First-principles data

ScSi₂TaO₈ [I4̄m2, No. 119]
functional: PBEsol
elastic-constant Debye temperature TD: 682.9 K

W₄Nb₃ [R3̄m, No. 166], in the Ta₄Nb₃ lattice
functional: HSE06
computed band gap Eg: 0.00 eV

La4Ga2N [I4/mmm]
functional: PET-MAD-S 1.6 (machine-learned potential)
remark: without LO-TO splitting
ω_max(Γ): 253 cm⁻¹

Na2LiSbSe4 [I-4]
functional: LDA
remark: doubtful: it relaxed to a cell whose proportions differ from the given one's by over 8%
enthalpy of formation: -0.73 eV/atom

stannite Ag2ZnSiSe4 [I-42m]
functional: sX-LDA
computed band gap Eg: 1.34 eV

ScTiN [P-6m2]
functional: r²SCAN
mean atomic volume: 13.9 Å3/atom

CaPdIn₅ [P4/mmm, No. 123]
functional: optPBE-vdW
mean atomic volume: 25.0 Å3/atom

BaCuGaSn₂ [I4mm, No. 107], in the BaPtGaSn₂ lattice
functional: HSE06
density of states within about 0.2 eV of the Fermi energy: 0.311 states/eV per atom

Cs₂YbCl₄ [I4/mmm, No. 139], (001) biaxial strain, ε = -0.75%
functional: r²SCAN
remark: without LO-TO splitting
ω_max(Γ): 259 cm⁻¹

AsPS₃ [Pc, No. 7]
functional: r2SCAN+D3(BJ)-ATM
enthalpy of formation: -0.25 eV/atom

BeGa₂SiN₄ [I4̄2m, No. 121]
functional: HSE06
computed direct gap Eg,dir: 4.861 eV

ZrSnO4 [I-4m2]
functional: HSE06+BSE
binding energy of the first direct exciton: 0.444 eV
excitation energy of the lowest-lying bright excitonic state: 4.766 eV
index of refraction n at a wavelength of 589 nm accounting for electron-hole attraction: 2.081

Nb2W [I4/mmm]
functional: r²SCAN
ρ0λ within the basal plane: 5.225 10⁻¹⁶ Ω m²
bulk resistivity × MFP, c direction: 7.662 10⁻¹⁶ Ω m²

CaIn₂Zn₂ [Fmmm, No. 69]
functional: PBEsol
mean atomic volume: 21.9 Å3/atom

In₅As₃O₃ [Pmm2, No. 25]
functional: r²SCAN
mean atomic volume: 25.5 Å3/atom

MgPd₂Sb [Fm3̄m, No. 225]
functional: PBEsol
remark: without LO-TO splitting
ω_max(Γ): 235 cm⁻¹

LaScP [I4/mmm, No. 139]
functional: PBEsol
enthalpy of formation: -1.09 eV/atom

NbAu [P2₁/m, No. 11]
functional: r²SCAN
mean atomic volume: 17.7 Å3/atom

CdInSbS [R3m, No. 160]
functional: vdW-DF2
remark: without LO-TO splitting
ω_max(Γ): 229 cm⁻¹

CaZr2Co2 [I4/mmm]
functional: PET-OMat-S (machine-learned potential)
mean atomic volume: 20.2 Å3/atom

SrMgZn₂Ge₂ [C2/m, No. 12]
functional: PBEsol
mean atomic volume: 20.2 Å3/atom

L10 MnPd [P4/mmm, No. 123], +2% uniaxial strain parallel to [001]
functional: rSCAN
mean atomic volume: 14.9 Å3/atom
lab value: unstrained MnPd (P4/mmm): volume 14.84 Å³/atom (diffraction)

YZnNiGe₂ [F222, No. 22]
functional: BEEF-vdW
density of states within about 0.4 eV of the Fermi energy: 0.266 states/eV per atom

NiCu₃ [Pmmm, No. 47]
functional: AM05
density of states within about 0.2 eV of the Fermi energy: 0.540 states/eV per atom
average Fermi velocity: 4.516 10⁵ m/s
energy relative to the I4/mmm phase: 1.35 meV per atom

CaPt₃P [P4mm, No. 99]
functional: vdW-DF2
enthalpy of formation: -0.87 eV/atom

HfWSe2Te2 [P-6m2]
functional: r2SCAN+rVV10
mean atomic volume: 25.0 Å3/atom

CaCuGaAl2 [I4mm]
functional: MS2
density of states within about 0.2 eV of the Fermi energy: 0.341 states/eV per atom

La₂PTe [R3̄m, No. 166], in the La₂AsTe lattice
functional: LDA
computed band gap Eg: 0.00 eV

ordered BeCd₀.₅Zn₀.₅TeSe [Pmm2, No. 25]
functional: PBEsol
polycrystalline transverse sound velocity: 2.296 km/s
elastic-constant Debye temperature TD: 266.5 K

Nb3WNi2Al6 [R3m]
functional: r²SCAN
density of states within about 0.4 eV of the Fermi energy: 0.435 states/eV per atom
maximum zone-centre vibrational frequency of the computational cell: 558.5 cm⁻¹
mixing energy relative to W₂NiAl₃ and Nb₂NiAl₃ in the R3̄m structure: -13.05 meV per atom

KAlSe2 [C2]
functional: PBEsol
remark: without LO-TO splitting
ω_max(Γ): 442 cm⁻¹

ScBiS₂ [C2/c, No. 15], -1.6% uniaxial strain parallel to [010]
functional: MACE-MPA-0 (machine-learned potential)
strain energy per atom: 0.989 meV per atom
uniaxial normal stress (compression negative): -0.867 GPa